First-principles data

PBEsol predicts that monoclinic ordered Sn1.5Ge1.5N4 (Pm, monoclinic) has a theoretical bandgap of 0.8 eV.

r2SCAN predicts that tetragonal NbCrN (P4/nmm, tetragonal) (biaxial ε∥ = -1%, (001) plane) has a lowest zone-center optical phonon frequency (negative if imaginary) of 144.3 cm⁻¹.

PBE predicts that B1 rubidium bromide (biaxial ε∥ = +2%, (001) plane) has a lowest zone-center optical phonon frequency (negative if imaginary) of 63.59 cm⁻¹, a ⟨ε∞⟩ of 2.421, a direction-averaged n(0) of 1.556 and a ne − no of 0.007. Experimentally, unstrained RbBr (Fm-3m) has an electronic permittivity of 2.34. Experimentally, unstrained RbBr (fcc, Fm-3m) has a refractive index of 1.5528 (at 589 nm).

PBE predicts that a 2D sheet of SnMoSe4 (in-plane uniaxial ε = +2.4%, ⊥ shortest lattice translation) has an a of 3.412 Å, a lattice parameter b of 6.849 Å, a mean nearest-neighbour distance of 2.597 Å, a vertical distance between the top and bottom atoms of 3.359 Å, a smallest first-neighbour distance of selenium of 2.529 Å and a distance from selenium to the furthest atom in its first coordination sphere of 2.885 Å.